DFT results

## vacancy-ordered double perovskite Rb2PdCl6 [Fm-3m]
PBEsol results
volume per atom: 26.2 Å^3/atom
lab value: volume 27.69 Å³/atom (diffraction)

## anatase-type ZrO2 [I41/amd], Ti substituting for Zr, 1 in 10
vdW-DF-C09 results
calculated largest E_g near the Fermi energy: 3.363 eV
calculated HOMO-LUMO gap: 3.363 eV
lab value: undoped ZrO2 (phase not stated): band gap 5.8 eV

## orthorhombic As1 Fe1 Sb1 (100) surface [Pmn21], 6.1 Å film
PBEsol results
remark: doubtful
vacuum work function: 4.29 eV

## orthorhombic ordered Sn0.5Si0.5O2 (110) surface [C2221], 15.3 Å film
PBEsol results
EA: 5.77 eV

## rhombohedral ordered Mg0.5Zn0.125Cd0.375Te [R3m]
PBE+D4 results
electron band mass: 0.09 m_e

## Mn4Al11 [P-1], Zn substituting for Al (site 3 of 6), 1 in 22
RPBE results
remark: doubtful: it includes the strain energy of another functional's geometry
substitutional energy: 0.58 eV

## GaAlSb2 [P3m1], (11-20) surface, 8.8 Å film
PBE results
ionization potential (IP): 4.90 eV

## tetragonal ordered Ca2TiSi0.5Ge0.5O6 [I4/mmm]
MACE-MPA-0+D3(BJ) (machine-learned potential) results
ΔH_f: -3.05 eV atom⁻¹

## rhombohedral ordered GaAs0.8Sb0.2 (11-20) surface [R3m], 6.1 Å film
PBEsol results
surface energy per unit area: 0.66 J m-2

## tetragonal ordered Hf0.25Zr0.75SiS [I4mm], Cl on the S site (next to 5 Zr), 1 in 8
r2SCAN results
cell length a: 5.020 Å
lattice parameter c: 16.23 Å
avg. dopant–NN distance (5 neighbors): 2.763 Å
change in average atomic volume: 0.440 %

## rhombohedral Co1 Mn1 N2 (11-20) surface [R3m], 6.0 Å film
PBEsol results
remark: doubtful
mean nearest-neighbor separation: 1.748 Å
geometric slab thickness excluding atomic radii: 4.592 Å
minimum distance between any two atoms: 1.682 Å

## PtPdSi [P-62m]
PBEsol results
density of states within about 0.2 eV of the Fermi energy: 0.180 states/eV per atom
isotropic shear modulus μ (Hill approximation): 59.78 GPa
polycrystalline Young's modulus (Hill): 164.7 GPa
C11: 300.4 GPa
C12: 211.0 GPa
C13: 195.2 GPa

## hexagonal Na3Sb (10-10) surface, 9.2 Å film
HSE06 results
remark: doubtful: the step to a band edge, which was taken from another method's bands, may not hold here
vacuum work function: 3.24 eV

## orthorhombic PtSi (100) surface [Pnma], 5.6 Å film
r2SCAN results
vacuum work function: 5.16 eV
lab value: PtSi (Pnma): work function 5.4 eV (approximate mid-value of reported values)

## fcc Pt
PBEsol results
density of states within about 0.2 eV of the Fermi energy: 1.800 states/eV per atom
Fermi velocity averaged over the Fermi surface: 4.329 10⁵ m/s

## orthorhombic Se1 Ti1 (100) surface [Pnma], 9.6 Å film
PBEsol results
density of states within about 0.2 eV of the Fermi energy: 0.802 states/eV per atom

## beta-InGaO3 (001) surface, 17.9 Å film
PBE results
EA: 5.94 eV

## tetragonal B1 Li1 O4 Si1 [I-4], neutral vacant Si site, 35-atom cell, from the pure elements
SevenNet-l3i5 (machine-learned potential) results
energy of formation: 14.40 eV

## tetragonal ordered Hf0.5Zr0.5Ge0.5Si0.5O4 [I-4]
AM05 results
highest phonon frequency at q = 0 for the cell used in the calculation: 836.0 cm^-1

## chalcopyrite CuAlSe2
HSE03 results
calculated lowest direct bandgap: 2.060 eV
lab value: band gap 2.5 eV (optical absorption and thermoreflectance)

## tetragonal C1 Hf1 N2 Ti2 [I4/mmm], Se on the C site, 1 in 5
r2SCAN results
substitutional energy: 3.62 eV

## orthorhombic Br1 H1 O1 Pb1 (100) surface [Pnma], 3.6 Å film
r2SCAN results
calculated bandgap energy: 3.10 eV

## hexagonal Mo1 N2 Ta1 [P-6m2]
PBE results
density of states within about 0.4 eV of the Fermi energy: 0.427 states/eV per atom

## trigonal S [P3121], Se on a lattice site, 1 in 27
PBE results
cell length a: 5.116 Å
lattice parameter c: 4.428 Å
avg. dopant–NN distance (2 neighbors): 2.231 Å
change in average atomic volume: 0.134 %

## ordered GaTe0.5S0.5, 2D form
r2SCAN results
electron band mass: 0.22 m_e

## osbornite (TiN), (001) surface plane, 18.9 Å film
PBEsol results
surface energy per unit area: 1.50 J m-2

## rhombohedral Th2Co17, neutral vacant Co site (site 3 of 4), 38-atom cell
r2SCAN results
mean outward relaxation of the nearest neighbours around the defect: -0.077 Å
greatest distance moved by any host atom: 0.141 Å

## tetragonal Co2 Si2 Zr1 [I4/mmm], neutral antisite Si on the Zr sublattice, 25-atom cell, from the pure elements
MACE-MPA-0 (machine-learned potential) results
energy of formation: 3.82 eV

## orthorhombic Mo4 Ti1 [Fmmm]
PET-OMAD-S (machine-learned potential) results
lowest optical phonon frequency at Γ (imaginary shown as negative): 88.35 cm^-1

## rhombohedral Al2 N1 P1 [R-3m], neutral O interstitial, 28-atom cell, from the pure elements
PBE results
remark: doubtful: it includes the strain energy of another functional's geometry
energy of formation: -2.21 eV

## TiO2(B) [C2/m], (100) surface plane, 17.6 Å film
PBEsol results
remark: doubtful: it includes the strain energy of another functional's geometry
surface energy per unit area: 0.83 J m-2
lab value: TiO2 (rutile, P42/mnm): mean surface energy 2.2 J/m² (surface enthalpy)

## Ir1 O2, slab model of the (100) surface, about 11 Å thick
PBE results
density of states within about 0.2 eV of the Fermi energy: 0.799 states/eV per atom